Computed values

Task: estimate the PBE result for ordered Cs$_{0.5}$Rb$_{0.5}$Cl$_{0.5}$I$_{0.5}$ in R3m (cell parameters taken from CsKClI).
Answer: average nearest-neighbor distance ⟨d$_{NN}$⟩ 3.466 Å and Rb-site bond length averaged over the 6 nearest neighbours 3.500 Å

Q: What does PBEsol give for HfBe$_5$ in P6/mmm (shear strain of +4.5% between the [1$\bar{1}$00] and [0001] directions)?
A: The near-Fermi-level density of states (DOS, window half-width ≈ 0.2 eV) is 0.227 states/eV per atom, the elastic strain energy is 11.02 meV per atom and the shearing stress (τ) is 8.120 GPa.

Q: What does LDA give for IrTiSi$_4$ in Amm2 (remark: doubtful: it includes the strain energy of another functional's geometry)?
A: The formation energy is -0.37 eV/atom.

Q: What does PBEsol give for In3ScO6 in R3 (-1.5% biaxial strain in the (0001) plane)?
A: The length of lattice vector a is 5.382 Å, the lattice parameter c is 14.74 Å, the ρ is 6.540 g cm⁻³, the average nearest-neighbor distance ⟨d$_{NN}$⟩ is 2.090 Å, the distance from oxygen to the closest atom in its first coordination shell is 2.054 Å and the maximum first-shell bond length around oxygen is 2.262 Å.

Task: estimate the PBE result for a sheet of ZrSn3S8 (-1.5% uniaxial strain in its plane, at right angles to a shortest lattice vector).
Answer: E$_{vac}$ − E$_{CBM}$ 5.82 eV

Task: estimate the LDA result for Mo$_2$Zr Laves phase.
Answer: atomic volume 17.5 Å3/atom
As measured, it has a volume of 18.15 Å³/atom (diffraction).

Task: estimate the PBE result for antiperovskite Mn3ZnC in Pm-3m (no spin).
Answer: atomic volume 10.8 Å3/atom

Q: What does PET-MAD-S 1.6 (machine-learned potential) give for Ag2ClBr in P4/nmm?
A: The formation energy is -0.59 eV/atom.

Task: estimate the PBEsol result for SnZnNa$_2$O$_4$ in C222$_1$.
Answer: direction-averaged hole mass m$_h$ (harmonic mean) 1.265 m_0

Task: estimate the PBE result for ordered MgSn$_{0.5}$Si$_{0.5}$O$_3$ in R3 (cell parameters taken from Mg$_2$GeSiO$_6$) (remark: doubtful).
Answer: calculated direct band gap 3.989 eV

Task: estimate the AM05 result for SrHfO$_3$ (strontium hafnium oxide) in Imma (+1% uniaxial deformation along [100]).
Answer: calculated direct band gap 4.089 eV
As measured, SrHfO3 (Pnma) has a band gap of 6.1 eV (film, spectroscopic ellipsometry).

Task: estimate the rev-vdW-DF2 result for VMoS$_4$ in P$\bar{6}$m2 (remark: doubtful: it includes the strain energy of another functional's geometry).
Answer: formation energy -1.04 eV/atom

Task: estimate the PBEsol result for WTaC$_2$ in P4/mmm (+1.2% isotropic strain within the (001) plane).
Answer: frequency of the lowest Γ-point optical mode (negative values denote imaginary frequencies) 111.6 cm-1

Task: estimate the PBE result for HfW2GeO8 in P4/mmm.
Answer: near-Fermi-level density of states (DOS, window half-width ≈ 0.4 eV) 0.462 states/eV per atom

Task: estimate the EAM (force field) result for γ′-Co$_3$Ti.
Answer: atomic volume 12.6 Å3/atom
Measurements on it find a volume of 11.80 Å³/atom (diffraction).

Q: What does PBE give for InBi (indium monobismuthide) in Immm (+0.5% uniaxial deformation along [100])?
A: The near-Fermi-level density of states (DOS, window half-width ≈ 0.2 eV) is 0.438 states/eV per atom and the Fermi-surface average of v$_F$ is 11.52 10⁵ m/s.

Q: What does r²SCAN give for ordered Hf$_{0.75}$Ti$_{0.25}$O$_2$ in Amm2?
A: The length of lattice vector a is 3.524 Å, the b-axis lattice constant is 7.031 Å, the lattice parameter c is 10.35 Å, the ρ is 9.208 g cm⁻³ and the average nearest-neighbor distance ⟨d$_{NN}$⟩ is 1.994 Å.

Q: What does r²SCAN give for HfZrGe2O8 in C222 (remark: doubtful)?
A: The direction-averaged hole mass m$_h$ (harmonic mean) is 4.124 m_0.

Q: What does PET-OMat-S (machine-learned potential) give for bcc Fe in Im-3m (at 4 GPa)?
A: The atomic volume is 11.0 Å3/atom.
In the lab, Fe (Im-3m) at ambient pressure shows a volume of 11.78 Å³/atom (diffraction).

Task: estimate the rev-vdW-DF2 result for orthorhombic germanium(II) sulfide (+2.4% isotropic strain within the (100) plane).
Answer: length of lattice vector a 10.45 Å, b-axis lattice constant 3.773 Å, lattice parameter c 4.381 Å, ρ 4.026 g cm⁻³, average nearest-neighbor distance ⟨d$_{NN}$⟩ 2.457 Å and distance from germanium to the closest atom in its first coordination shell 2.457 Å
In experiments on GeS (Pnma), a = 10.44, b = 3.65, c = 4.3 Å (diffraction, on the paper's own axes). In experiments on unstrained GeS (Pnma), the density is 4.24 g/cm³ (single crystal, 298 K).

Task: estimate the PBEsol result for Sb2AlP3 in P3m1.
Answer: atomic volume 26.8 Å3/atom

Q: What does PBE give for Ba2Zr2N3F3 in P4mm?
A: The formation energy is -2.16 eV/atom.

Task: estimate the r²SCAN result for Na3ScF2Cl4 in I4/mmm (on the lattice of Na3ScF2Br4).
Answer: average nearest-neighbor distance ⟨d$_{NN}$⟩ 2.420 Å and Cl-site bond length averaged over the 3 nearest neighbours 2.782 Å

Q: What does r²SCAN give for NiPtGeSi in P2$_1$/m (+3% uniaxial deformation along [010])?
A: The atomic volume is 14.4 Å3/atom.